Formula & Space group & Case & Theory & Result & experimental value \\
\hline
Al2 C3 In1 Nb6 & No. 8 & - & DFT-r2SCAN & volume 15.0 Å³ per atom & - \\
Be1 Hg3 S4 & No. 121 & (001) plane strained biaxially by -0.5% & DFT-PBEsol & volume 21.8 Å³ per atom & - \\
L12-ordered Au₃Cu & - & (110) plane strained biaxially by -1% & DFT-PBEsol & volume 15.6 Å³ per atom & unstrained Au3Cu (Pm-3m): volume 17.07 Å³/atom (diffraction) \\
Al1 B2 N4 Sc1 & No. 6 & - & MS-PBEl & mean electron mass 1.89 electron masses & - \\